1. β′-AgZn in Pm-3m, -0.75% biaxial strain in the (001) plane: LAK atomic volume 16.7 Å³/atom; vs observed: unstrained AgZn (Pm-3m): volume 15.72 Å³/atom (diffraction)
2. cubic perovskite SrCoO3 in Pm-3m, #221, +0.5% (001) biaxial strain: PBEsol atomic volume 10.9 Å³/atom; vs observed: unstrained SrCoO3 (Pm-3m): volume 11.23 Å³/atom (diffraction)
3. antifluorite Rb2S in Fm-3m: LDA atomic volume 35.6 Å³/atom; vs observed: volume 37.31 Å³/atom (diffraction)
4. PtSi in P63/mmc: r2SCAN atomic volume 15.8 Å³/atom; vs observed: PtSi (Pnma): volume 14.95 Å³/atom (diffraction)
5. tetragonal Ga2S2Te in I41md, #109: PBE atomic volume 27.0 Å³/atom
6. trigonal AlTa in P3m1, #156: EAM (force field) atomic volume 17.6 Å³/atom
7. tetragonal MoGeSi in P4/mmm, #123: SevenNet-l3i5 (machine-learned potential) atomic volume 14.6 Å³/atom
8. monoclinic AgAlSSe in Cc, #9, +1.5% (010) biaxial strain: PBE atomic volume 23.7 Å³/atom